Calculated properties

| Compound | Space group | Case | Functional | Result | measured |
|---|---|---|---|---|---|
| SnI3 | No. 148 | - | GW (G0W0@r2SCAN) | calculated smallest direct gap 3.725 eV | - |
| SnPtS4 | No. 156 | biaxial ε∥ = -3%, (0001) plane | B3LYP | calculated smallest direct gap 2.900 eV | - |
| Cu2HfSSe2 | No. 12 | - | OFR2 | calculated smallest direct gap 0.759 eV | - |
| CaZnAsI | No. 166 | +1.8% shear, axes [1-100] and [0001] | HSE06+D3(BJ) | calculated smallest direct gap 1.543 eV | - |
| CaPb4S5 | No. 87 | - | GGA-PBEsol | calculated smallest direct gap 1.016 eV | - |
| Co4P4Se3S | No. 146 | +3% biaxial strain parallel to (11-20), zero out-of-plane strain | HSE | calculated smallest direct gap 1.972 eV; energy relative to the unstrained cell 27.42 meV/atom; mean in-plane stress, positive in tension 9.589 GPa | - |
| chromium disilicide | No. 70 | +1.12% shear, axes [010] and [100] | PBE0-1/3 | calculated smallest direct gap 2.224 eV; median energy of the optical transitions 5.317 eV | unstrained CrSi2 (P6222): smallest direct gap 0.67 eV (optical absorption) |
| LaAuO2 | No. 13 | - | GGA-PBEsol | calculated smallest direct gap 1.025 eV | - |
| GaAl7As8 | No. 25 | - | r²SCAN | calculated smallest direct gap 1.787 eV | - |
| C8H4N2 | P21/c | - | DFT-LDA | calculated smallest direct gap 3.325 eV | - |
| CuAu-ordered InGaP2 | No. 115 | biaxial ε∥ = -2.4%, (001) plane | PBE0@PBE | calculated smallest direct gap 2.539 eV | unstrained Ga0.5In0.5P (alloy, F-43m): band gap 1.9 eV (298 K, direct, random alloy (disordered Ga/In)) |
| CZGeS | No. 40 | biaxial ε∥ = -2%, (001) plane | r²SCAN | calculated smallest direct gap 0.697 eV | unstrained Cu2ZnGeS4 (Pmn21): smallest direct gap 2.38 eV (300 K, electrolyte electroreflectance) |
| Mg3ZnPb2S4Se2 | No. 1 | - | GW (G0W0@r2SCAN) | calculated smallest direct gap 2.952 eV | - |
| Pb2Zn2Se3Te | No. 5 | - | GGA-PBEsol | calculated smallest direct gap 1.216 eV | - |
| MgAl2GeO6 | No. 164 | - | r2SCAN+D3(BJ) | calculated smallest direct gap 0.435 eV | - |
| Sc2Si4O11 | P-1 | - | evGW@r2SCAN | calculated smallest direct gap 8.286 eV | - |
| SnWO5 | No. 5 | - | evGW@r2SCAN | calculated smallest direct gap 4.863 eV | - |
| Be2Cd3SSe4 | No. 119 | biaxial ε∥ = +3%, (001) plane | HSE | calculated smallest direct gap 2.084 eV; energy relative to the unstrained cell 8.549 meV/atom; mean in-plane stress, positive in tension 2.032 GPa | - |
| ZrS2 | P63mc | - | DFT-LDA | calculated smallest direct gap 1.534 eV | - |
| LaMoN3 | No. 40 | - | r²SCAN | calculated smallest direct gap 1.268 eV | - |
| SnBrI | Pnma | +1.5% biaxial strain in the (001) plane | evGW0@PBEsol | calculated smallest direct gap 3.442 eV | - |
| Li4BaAs2 | No. 166 | - | GGA-PBEsol | calculated smallest direct gap 1.149 eV | - |
| tungsten(IV) sulfide | No. 187 | - | mTASK | calculated smallest direct gap 2.153 eV | WS2 (phase not stated): smallest direct gap 1.93 eV (single crystal, 5 K, exciton transition at K point, optical absorption) |
| Li2Ge2S3 | No. 12 | in the Li2Ge2Se3 lattice | TASK | calculated smallest direct gap 1.652 eV | - |
| PbTaNbV2O11 | No. 160 | biaxial ε∥ = +2%, (0001) plane | DD-PBE0 | calculated smallest direct gap 4.127 eV | - |
| LaSO | No. 64 | +1.2% shear, axes [100] and [001] | GW (G0W0@r2SCAN) | calculated smallest direct gap 3.854 eV | - |
| ramsdellite titanium(IV) oxide | - | -2.4% uniaxial deformation along [001] | r2SCAN+D3(BJ) | calculated smallest direct gap 3.061 eV | unstrained TiO2 (anatase, I41/amd): smallest direct gap 3.5 eV |
| SiC2N4 | No. 224 | biaxial ε∥ = +3%, (001) plane | PBEsol+D3(BJ) | calculated smallest direct gap 4.166 eV | - |
| CsPbSiO3F | P-6m2 | on the lattice of CsPbCO3F | evGW0@r2SCAN | calculated smallest direct gap 5.623 eV | - |
| Ga2Al3N5 | Imm2 | +2.25% shear strain between [001] and [100] | HSE | calculated smallest direct gap 4.409 eV; energy relative to the unstrained cell 3.065 meV/atom; shear stress 4.069 GPa | Al0.6Ga0.4N (alloy, wurtzite, P63mc): band gap 4.72 eV (film, 295 K, optical transmission) |
| TiSi2-type RuAl2 | - | +3.6% uniaxial deformation along [010], cell otherwise fixed | HSE | calculated smallest direct gap 1.678 eV; energy relative to the unstrained cell 17.35 meV/atom; uniaxial stress, positive in tension 10.76 GPa | - |
| BaMgAsH | No. 129 | - | HSE | calculated smallest direct gap 2.136 eV; shear modulus (Hill average) 26.68 GPa; Young's modulus (Hill average) 65.12 GPa; elastic constant C11 95.26 GPa; elastic constant C12 12.36 GPa; elastic constant C13 25.50 GPa | - |